DFT results

Formula, Space group, Case, expt., Theory, Result
brookite TiO₂, "Pbca, #61", -, "density = 4.14 g/cm³ (brookite, printed as specific gravity); TiO2 (phase not stated): cohesive energy = 435 kcal/mol", r²SCAN, D_calc 4.12 g/cm3; cohesive energy of the solid 6.78 eV per atom
tetragonal Sr₂MnTcO₆, "P4/mmm, #123", -, -, r2SCAN+U, E_form -2.52 eV per atom
hexagonal Li₃VO₄, "P6₃mc, #186", start: r²SCAN, "Li3VO4 (Pmn21): optical gap = 3.87 eV (single crystal, UV-visible transmission edge)", G0W0@r2SCAN, smallest direct quasiparticle gap from G0W0 on top of r2SCAN 7.03 eV; smallest vertical gap minus band gap by single-shot GW on r2SCAN orbitals 0.00 eV
tetragonal Sr₂OTe, "I-42d, #122", -, -, HSE06, E_form -2.22 eV per atom
La5Ni2Al3, Cmcm, -, -, r²SCAN, D_calc 5.78 g/cm3; signed distance to the hull of all other phases (positive above) 1 meV/atom; cohesive energy of the solid 4.39 eV per atom; DOS(E_F) 0.84 per eV per atom
orthorhombic CsInI₂, "Pmma, #51", -, -, r2SCAN+rVV10, mean atomic volume 42.1 Å3/atom
rhombohedral NaBS₂, "R-3c, #167", -, -, r²SCAN, calculated band gap 2.84 eV
orthorhombic Ca₂Ni₂O₅, "Pbam, #55", -, -, r2SCAN+U, E_form -1.95 eV per atom
orthorhombic HfNb₂B₄, "Immm, #71", -, -, r²SCAN, net magnetic moment μ 0.00 Bohr magnetons per atom
trigonal RbRa₂SbBr₂, "P-3m1, #164", -, -, r2SCAN+rVV10, E_form -1.77 eV per atom
tetragonal BaLaCr₂O₆, "P4/mmm, #123", -, -, r2SCAN+U, D_calc 6.68 g/cm3
hexagonal CsBaYCl₆, "P-6, #174", -, -, r2SCANh, E_form -2.65 eV per atom
β-FeSe, "P4/nmm, #129", without spin polarization, FeSe (P4/nmm): formation enthalpy = -0.358 eV/atom (298 K), r²SCAN, E_form -0.03 eV per atom
triclinic SO₃I₂Cl, "P-1, #2", -, -, HSE06+D3, calculated band gap 1.44 eV
triclinic CH₄O₂Se, "P-1, #2", -, -, r2SCAN+D4, crystal lattice energy 117.0 kJ mol⁻¹; lattice energy E_latt excluding the dispersion term 91.4 kJ mol⁻¹
rhombohedral Pt₂Sn₄Bi₃, "R-3m, #166", -, -, r²SCAN, net magnetic moment μ 0.00 Bohr magnetons per atom